Calculations on a neutral In vacancy in In2Al5Sb7 (I-4m2) (28-atom cell) with HSE06 (remark: doubtful: the moment doesn't fit the electron count, so bands are partly filled on this k-mesh) yield a computed maximum bandgap in the neighbourhood of the Fermi energy of 0.885 eV, a computed E_LUMO − E_HOMO of 0.000 eV, a cell spin magnetic moment of 0.750 Bohr magnetons and a largest local spin magnetic moment μ_spin of 0.077 Bohr magnetons.
With BLYP, we obtain for LaAsO4 (I41/a) a computed maximum bandgap in the neighbourhood of the Fermi energy of 4.205 eV and a computed E_LUMO − E_HOMO of 4.205 eV.
With RS-DDH, we obtain for BaHfN2 (P4/nmm, No. 129) a computed maximum bandgap in the neighbourhood of the Fermi energy of 2.366 eV and a computed E_LUMO − E_HOMO of 2.366 eV. When BaHfN2 (P4/nmm) is measured, the band gap is 2.17 eV (polycrystal, optical absorption edge).
With PBEsol, we obtain for a Ni_Ta center in M-type gadolinium tantalate (C2/c, No. 15) (1-in-4 replacement) a computed maximum bandgap in the neighbourhood of the Fermi energy of 1.801 eV and a computed E_LUMO − E_HOMO of 0.190 eV.
Calculations on ordered GeS0.125Se0.75Te0.125 (P1, No. 1) with PBE0 (remark: doubtful) yield a computed maximum bandgap in the neighbourhood of the Fermi energy of 0.926 eV and a computed E_LUMO − E_HOMO of 0.926 eV.
With PBEsol+D3(BJ), we obtain for a P_Te center in a sheet of InGeTe3 (4.17% P doping) a computed maximum bandgap in the neighbourhood of the Fermi energy of 0.969 eV and a computed E_LUMO − E_HOMO of 0.000 eV.
Calculations on a Cd_Ti center in orthorhombic perovskite barium titanate (25% Cd doping) with LDA yield a computed maximum bandgap in the neighbourhood of the Fermi energy of 2.470 eV and a computed E_LUMO − E_HOMO of 0.000 eV. When undoped BaTiO3 (perovskite, P4mm) is measured, the band gap is 3.3 eV (approximate).
Calculations on ordered W0.5Mo0.5S1.25Te0.75 (P3m1, No. 156) with HSEsol yield a computed maximum bandgap in the neighbourhood of the Fermi energy of 0.441 eV and a computed E_LUMO − E_HOMO of 0.441 eV.
Calculations on a neutral Sc vacancy in a sheet of ScInS3 (20-atom cell) with HSE06 (remark: doubtful: the cell, or its vacuum, may be too small for this result) yield a computed maximum bandgap in the neighbourhood of the Fermi energy of 1.699 eV, a computed E_LUMO − E_HOMO of 1.699 eV and a largest local spin magnetic moment μ_spin of 0.384 Bohr magnetons.
With r2SCAN, we obtain for a Cu_Mg center in karrooite (magnesium dititanate) (Cmcm, No. 63) (1-in-6 replacement) a computed maximum bandgap in the neighbourhood of the Fermi energy of 1.260 eV and a computed E_LUMO − E_HOMO of 1.260 eV. Experimentally, undoped MgTi2O5 (Cmcm) has a band gap of 3.6 eV (298 K).
With LDA, we obtain for a sheet of HgI2 a computed maximum bandgap in the neighbourhood of the Fermi energy of 1.987 eV and a computed E_LUMO − E_HOMO of 1.987 eV.
With WC, we obtain for a Hg_Al center (site 4 of 6) in ordered Sc0.25Al0.75N (P3m1, No. 156) (1-in-18 replacement) (remark: doubtful: the moment doesn't fit the electron count, so bands are partly filled on this k-mesh) a computed maximum bandgap in the neighbourhood of the Fermi energy of 2.216 eV and a computed E_LUMO − E_HOMO of 0.000 eV.
Calculations on a v_In^0 center (site 3 of 3) in In3GaAl3P7 (Cm, No. 8) (42 atoms/cell) with HSE06 yield a computed maximum bandgap in the neighbourhood of the Fermi energy of 1.128 eV and a computed E_LUMO − E_HOMO of 0.000 eV.
Calculations on Cs2Mn3Se4 (Ibam) with HISS (remark: not the ground state) yield a computed maximum bandgap in the neighbourhood of the Fermi energy of 2.893 eV, a computed E_LUMO − E_HOMO of 2.893 eV and a largest local spin magnetic moment μ_spin of 4.619 Bohr magnetons.
With revPBE0, we obtain for a H_O center (site 1 of 5) in NaBaScSi2O7 (P2_1/m, No. 11) (1-in-14 replacement) a computed maximum bandgap in the neighbourhood of the Fermi energy of 3.206 eV, a computed E_LUMO − E_HOMO of 3.177 eV, a cell spin magnetic moment of 1 Bohr magnetons and a largest local spin magnetic moment μ_spin of 0.104 Bohr magnetons.
With DD-r²SCANH, we obtain for a v_Br^0 center in CuGaBr4 (I-4, No. 82) (30 atoms/cell) a computed maximum bandgap in the neighbourhood of the Fermi energy of 3.071 eV, a computed E_LUMO − E_HOMO of 3.071 eV, a cell spin magnetic moment of 1 Bohr magnetons and a largest local spin magnetic moment μ_spin of 0.302 Bohr magnetons.
Calculations on an As_P center in ordered Mg0.5Zn0.5SiP2 (I-4, No. 82) (1-in-16 replacement) with r²SCAN+D3(BJ) yield a computed maximum bandgap in the neighbourhood of the Fermi energy of 1.536 eV and a computed E_LUMO − E_HOMO of 1.536 eV.
With PBEsol, we obtain for an In_Si center in Hf2ZrSiC4 (P3m1, No. 156) (1-in-4 replacement) a computed maximum bandgap in the neighbourhood of the Fermi energy of 1.032 eV and a computed E_LUMO − E_HOMO of 0.000 eV.
With r²SCANh, we obtain for a Ga_In^0 center in InGa4BP6 (P3m1, No. 156) (48 atoms/cell) a computed maximum bandgap in the neighbourhood of the Fermi energy of 1.107 eV and a computed E_LUMO − E_HOMO of 1.107 eV.
Calculations on a S_Cl center (12-fold site) in Ba2SrCl6 (P-62m, No. 189) (5.56% S doping) with HSE06 yield a computed maximum bandgap in the neighbourhood of the Fermi energy of 2.666 eV, a computed E_LUMO − E_HOMO of 1.873 eV, a cell spin magnetic moment of 1 Bohr magnetons and a largest local spin magnetic moment μ_spin of 0.783 Bohr magnetons.
With LDA, we obtain for YLuO3 (R-3) a computed maximum bandgap in the neighbourhood of the Fermi energy of 4.137 eV and a computed E_LUMO − E_HOMO of 4.137 eV.
With HSE06, we obtain for Sb substituting for Cd in H2Cd2SO6 (C2/c) (12.5% Sb) a computed maximum bandgap in the neighbourhood of the Fermi energy of 3.553 eV and a computed E_LUMO − E_HOMO of 0.000 eV.
With HSE06, we obtain for a v_H^0 center in hexagonal LaH3O3 (28 atoms/cell) (remark: doubtful) a computed maximum bandgap in the neighbourhood of the Fermi energy of 2.654 eV.
Calculations on a La_Sc center (site 2 of 2) in Sc2S3 (scandium(III) sulfide) (Fddd, No. 70) (12.5% La doping) with HISS yield a computed maximum bandgap in the neighbourhood of the Fermi energy of 2.623 eV and a computed E_LUMO − E_HOMO of 2.623 eV. In experiments on undoped Sc2S3 (Fddd), the band gap is 2.8 eV.